Simulation summary

Stillinger-Weber (force field) run on HgSeTeZn (space group R3m) finished: Voigt–Reuss–Hill shear modulus = 19.12 GPa, Hill-averaged Young's modulus = 51.44 GPa, C11 = 77.15 GPa, C12 = 41.48 GPa, C13 = 42.46 GPa, C33 = 94.35 GPa
r2SCAN+D4 run on BiSbTe3, atomically thin sheet (remark: doubtful) finished: E_vac − E_VBM = 5.26 eV
PET-OMat-S (machine-learned potential) run on B2 LuIr (space group Pm-3m), -0.5% biaxial strain in the (001) plane finished: ΔE vs. the undeformed cell = 0.416 meV per atom, mean in-plane normal stress in the tension-positive convention = -0.746 GPa
SCAN run on gray antimony (Sb), biaxial ε∥ = -0.5%, (0001) plane (remark: doubtful) finished: D(E) averaged from about 0.2 eV below to about 0.2 eV above EF = 0.076 states/eV per atom
GGA-PBE run on HfO8Ti3 (space group Immm) finished: atomic volume = 11.2 Å³ per atom
SCAN run on HfO6Pb2Zr (space group P4/mmm) finished: calculated Eg = 2.74 eV
HSE06@PBE run on GeF2 (space group P212121) finished: calculated Eg = 5.09 eV
PET-MAD-S 1.6 (machine-learned potential) run on α-GeTe, ε = +2.4% along [0001], all other strain components zero (remark: without LO-TO splitting) finished: highest-frequency Γ mode without LO–TO splitting = 153 cm^-1; vs expt.: unstrained GeTe (rhombohedral ferroelectric, R3m): highest zone-centre phonon 127 cm⁻¹ (Raman scattering)
GGA-PBEsol run on WSSe, sheet (remark: doubtful) finished: conduction band minimum below the vacuum level = 3.25 eV
rVV10 run on PbSe, atomically thin sheet, uniaxial strain of -0.5% in the sheet plane, transverse to the shortest primitive vector finished: ΔE vs. the undeformed cell = 0.159 meV per atom, uniaxial stress as force per unit width (positive for tension) = -0.168 N/m
GGA-PBE run on B2MgO6Ti (space group R-3), biaxial ε∥ = -1.6%, (11-20) plane finished: ΔE vs. the undeformed cell = 4.919 meV per atom, mean in-plane normal stress in the tension-positive convention = -4.996 GPa
PBE0 run on farringtonite Mg3P2O8 (space group P21/c) finished: calculated direct band gap = 7.698 eV
GGA-PBE run on Cu2In2SSe3 (space group C2), under uniaxial strain of +1.6% in the [010] direction finished: atomic volume = 24.5 Å³ per atom
r²SCAN run on BrClInNa (space group P4mm) finished: calculated Eg = 2.48 eV
GGA-PBE run on hcp Cu (space group P63/mmc) finished: D(E) averaged from about 0.2 eV below to about 0.2 eV above EF = 0.325 states/eV per atom, average vF = 9.977 10⁵ m/s
GGA-PBE run on CuCo2Te4 (space group Fd-3m) finished: calculated density = 7.368 g/cc, average nearest-neighbor distance = 2.561 angstrom, unit-cell parameter a = 10.77 angstrom, mean Te-site bond distance (CN = 4) = 2.563 angstrom